We ran PBEsol+U on Cs2MnBr6 [Fm-3m] and found that its total magnetic moment per atom is 0.33 μB per atom.

When Bi$_{2}$Se$_{3}$ [#2] is calculated with B3PW91, the computed widest gap in the density of states around E$_{F}$ is 1.980 eV and the computed energy gap between occupied and unoccupied states is 1.980 eV. When Bi2Se3 (rhombohedral tetradymite, R-3m) is measured, the band gap is 0.22 eV (10 K, luminescence).

We ran HSE06 on neutral ruthenium on the titanium site (RuTi) in TiMnRuSi [#216] (cell size N$_{atoms}$ = 32) and found that its electronic density of states near the Fermi level (within about 0.4 eV) is 0.209 states/eV per atom, its electron spin polarization in an energy window around E$_{F}$ is -67.10 %, its total spin magnetic moment of the cell is 8 Bohr magnetons and its maximum site-projected spin moment is 2.374 Bohr magnetons.

When Cr substituting for Ir (site 1 of 2) in TaIr [Pmma] (1 in 12) is calculated with r²SCAN, the electronic density of states near the Fermi level (within about 0.4 eV) is 0.751 states/eV per atom.